- GeSiSb2Cl2 in Pmm2, on the lattice of GeSiBi2Cl2: r2SCAN+rVV10 density of states N(E) averaged over approximately E_F ± 0.2 eV 0.341 states/eV per atom
- silver lithium copper telluride (AgLiCu2Te2) in P-3m1: DFT-PBE density of states N(E) averaged over approximately E_F ± 0.2 eV 0.089 states/eV per atom
- Pt3Pb2TeS in R3m, +1.5% biaxial strain in the (0001) plane, other dimensions held: DFT-PBE (remark: doubtful) density of states N(E) averaged over approximately E_F ± 0.2 eV 0.257 states/eV per atom
- molybdenum antimonide (MoSb) in P6_3/mmc: DFT-PBE density of states N(E) averaged over approximately E_F ± 0.2 eV 0.680 states/eV per atom, mean Fermi speed 3.906 10⁵ m/s
- Hf5CN4 in I4/mmm, uniaxial [110] strain of -4.5%: DFT-PBE density of states N(E) averaged over approximately E_F ± 0.2 eV 0.262 states/eV per atom, strain-induced change in total energy 50.11 meV per atom, uniaxial stress (+ tensile, − compressive) -32.31 GPa
- Ni-Cu compound NiCu3 in Pm-3m: WC density of states N(E) averaged over approximately E_F ± 0.2 eV 0.540 states/eV per atom, mean Fermi speed 4.401 10⁵ m/s
- tantalum palladium germanide (TaPdGe) in P4/nmm: r2SCAN+rVV10 density of states N(E) averaged over approximately E_F ± 0.2 eV 0.619 states/eV per atom
- GaSb (gallium antimonide) in I-4m2: LAK density of states N(E) averaged over approximately E_F ± 0.2 eV 0.391 states/eV per atom, mean Fermi speed 11.98 10⁵ m/s
- Ge7C in P3m1: DFT-PBEsol density of states N(E) averaged over approximately E_F ± 0.2 eV 0.083 states/eV per atom
- ZnSiN2 (zinc silicon nitride) in P-6m2, P = 4 GPa: rev-vdW-DF2 density of states N(E) averaged over approximately E_F ± 0.2 eV 0.370 states/eV per atom, mean Fermi speed 3.544 10⁵ m/s
- indium tantalum selenide (InTaSe4) in Cmmm: DFT-PBEsol density of states N(E) averaged over approximately E_F ± 0.2 eV 0.214 states/eV per atom
- Ni in Im-3m: DFT-r2SCAN density of states N(E) averaged over approximately E_F ± 0.2 eV 1.098 states/eV per atom, mean Fermi speed 3.879 10⁵ m/s, near-E_F spin polarization -71.80 %, largest on-site spin moment 0.622 μB [expt.: Ni (Fm-3m): ordered moment = 0.6 μB (for Ni, reduced to saturation at 0 K)]
- ScTaFe2 in Fm-3m: PW91 (remark: doubtful) density of states N(E) averaged over approximately E_F ± 0.2 eV 0.268 states/eV per atom, mean Fermi speed 2.514 10⁵ m/s
- In4CN3 in Pm-3m: DFT-PBE density of states N(E) averaged over approximately E_F ± 0.2 eV 0.334 states/eV per atom
- HfZrNb4 in F-43m: DFT-PBE density of states N(E) averaged over approximately E_F ± 0.2 eV 1.748 states/eV per atom
- CoFePBr, free-standing 2D crystal, fixed MnFePBr cell: DFT-PBEsol density of states N(E) averaged over approximately E_F ± 0.2 eV 0.941 states/eV per atom, near-E_F spin polarization -22.24 %, largest on-site spin moment 1.809 μB
- Ir-Al compound IrAl2 in P4/mmm, ε_biax = +2% in the (001) plane: DFT-PBE density of states N(E) averaged over approximately E_F ± 0.2 eV 0.346 states/eV per atom, mean Fermi speed 7.936 10⁵ m/s, strain-induced change in total energy 11.49 meV per atom, ⟨σ_∥⟩ (tension positive) 5.300 GPa
- NbSe2 (niobium diselenide), free-standing 2D crystal, uniaxially strained by +1% along a shortest lattice vector: DFT-PBE density of states N(E) averaged over approximately E_F ± 0.2 eV 0.699 states/eV per atom, strain-induced change in total energy 0.564 meV per atom, σ_2D (uniaxial, tensile positive) 0.622 N/m
- Fe5Co2PdNi2 in P4/mmm: DFT-PBE density of states N(E) averaged over approximately E_F ± 0.2 eV 1.148 states/eV per atom, near-E_F spin polarization -74.80 %, largest on-site spin moment 2.877 μB
- ordered Hf0.5Ti0.5W2 in F-43m, sheared by +3% between the [001] and [110] axes: DFT-PBE density of states N(E) averaged over approximately E_F ± 0.2 eV 0.429 states/eV per atom, strain-induced change in total energy 5.196 meV per atom, shear stress component 3.116 GPa
- CsCl-type CuZr, uniaxial [110] strain of -0.5%: DFT-r2SCAN density of states N(E) averaged over approximately E_F ± 0.2 eV 1.384 states/eV per atom, mean Fermi speed 2.918 10⁵ m/s, strain-induced change in total energy 0.178 meV per atom, uniaxial stress (+ tensile, − compressive) -0.266 GPa
- NbWS2Se2 in P-6m2: PBE+D3(BJ) density of states N(E) averaged over approximately E_F ± 0.2 eV 0.472 states/eV per atom
- gold gallium selenide (AuGaSe2) in C2/m, fixed AuGaS2 cell: DFT-PBE density of states N(E) averaged over approximately E_F ± 0.2 eV 0.284 states/eV per atom, mean Fermi speed 7.394 10⁵ m/s
- GeSiCSn in Pmm2: WC density of states N(E) averaged over approximately E_F ± 0.2 eV 0.271 states/eV per atom, mean Fermi speed 8.281 10⁵ m/s